First-principles data

compound; space group; case; theory; remark; result; experiment
zinc-blende InP; F-43m; -; GW (G₀W₀@PBE); -; calculated Eg^dir 1.029 eV; band gap = 1.3 eV (p-type)
NbTaC2; P-6, hexagonal; -1.6% biaxial strain in the (0001) plane; DFT (PBEsol); -; strain perpendicular to the (0001) plane 1.171 %; -
WSSe; R3m; at 3 GPa; PBE+D3(BJ); -; wavenumber of the lowest-lying optical phonon at the Brillouin zone centre (negative if imaginary) 206.0 cm^-1; -
Co9EuSi2; I41/amd, tetragonal; -; PBE+U; -; "a-axis lattice constant 9.722 Å; unit cell dimension c 6.322 Å"; -
TiGeO4; P-421m, tetragonal; -0.75% biaxial strain in the (001) plane; r2SCAN meta-GGA; -; "a-axis lattice constant 4.462 Å; unit cell dimension c 5.916 Å; theoretical density 5.202 g/cm³; average distance from each atom to its closest neighbor 1.901 Å; minimum first-shell distance around Ti 1.945 Å; longest Ti–neighbour distance in the first coordination sphere 1.959 Å"; -
HgCd3S4; P3m1, trigonal; on the lattice of Cd3HgSe4; Stillinger-Weber (force field); -; wavenumber of the lowest-lying optical phonon at the Brillouin zone centre (negative if imaginary) 49.41 cm^-1; -
Pt3Fe; P4/mmm, tetragonal; at 1.5 GPa; DFT (PBEsol); -; "N(E) within ~0.4 eV of EF 0.896 states/eV per atom; largest local spin magnetic moment μ_spin 3.299 Bohr magnetons"; Pt3Fe (Cu3Au type, Pm-3m) at ambient pressure: ordered moment = 3.3 μB (for Fe, 0 K, saturation moment)
diarsenic trisulfide; R-3m, rhombohedral; -; PBE+D3(BJ); -; wavenumber of the lowest-lying optical phonon at the Brillouin zone centre (negative if imaginary) 73.79 cm^-1; -
CuB2I8; P-3m1, trigonal; -; PBE+D3(BJ); -; "theoretical density 4.865 g/cm³; average distance from each atom to its closest neighbor 2.297 Å; a-axis lattice constant 7.548 Å; unit cell dimension c 7.613 Å; mean Cu-site bond distance (CN = 6) 2.834 Å"; -
Bi2TlRbO4; C2, monoclinic; -; MACE-MPA-0 (machine-learned potential); -; atomic volume 25.3 Å³ per atom; -
Hf2ZrNbO8; Pmm2; -1.2% biaxial strain in the (010) plane; DFT-LDA; -; "longest Hf–neighbour distance in the first coordination sphere 2.301 Å; strain perpendicular to the (010) plane 0.942 %"; -
CoCdO2; Pmc21, orthorhombic; spins alternating (100) planes; PBE+U; doubtful: it includes the strain energy of another functional's geometry; energy relative to the ferromagnetically initialized state -23.02 meV per Co atom; -
AlGa2P3; Cc, monoclinic; -; GFN1-xTB (tight binding); -; atomic volume 22.1 Å³ per atom; -
tellurium; Pm-3m, cubic; -; AM05; -; "N(E) within ~0.2 eV of EF 0.576 states/eV per atom; mean carrier speed at the Fermi energy 15.44 10⁵ m/s"; -
Pt3HfSi4; Pm, monoclinic; -; r²SCAN+rVV10; -; formation enthalpy -0.59 eV atom⁻¹; -
Ag2ZnC4N4S4; C2/c; -; HSE06@PBE; -; calculated Eg^dir 4.351 eV; -
silicon(IV) sulfide; I-42d, tetragonal; on the lattice of GeS2; HSE06@PBE; -; calculated Eg^dir 4.358 eV; -
Ga2Cr3Ta3; Pmm2, orthorhombic; -; optB88-vdW; -; calculated Eg 0.00 eV; -
NaMoSO; R3m; +2% biaxial strain in the (0001) plane; r2SCAN meta-GGA; -; "a-axis lattice constant 3.163 Å; unit cell dimension c 19.36 Å; theoretical density 4.959 g/cm³; average distance from each atom to its closest neighbor 2.293 Å; minimum first-shell distance around Mo 2.243 Å; longest Mo–neighbour distance in the first coordination sphere 2.388 Å"; -
WTiTe4; -; sheet; DFT-LDA; doubtful; E_vac − EF 5.04 eV; -
Ga2InP2As; Imm2, orthorhombic; -; DFT (PBE); -; atomic volume 23.6 Å³ per atom; -
VTiO4; Cmmm, orthorhombic; -; PET-OMat-S (machine-learned potential); -; atomic volume 10.5 Å³ per atom; -
GeBiSbS4; -; isolated sheet; HSE06 hybrid DFT; doubtful: the step to a band edge, which was taken from another method's bands, may not hold here; CBM depth below vacuum 5.82 eV; -
rock-salt VN; Fm-3m; -; rSCAN; -; atomic volume 8.6 Å³ per atom; volume = 8.77 Å³/atom (diffraction)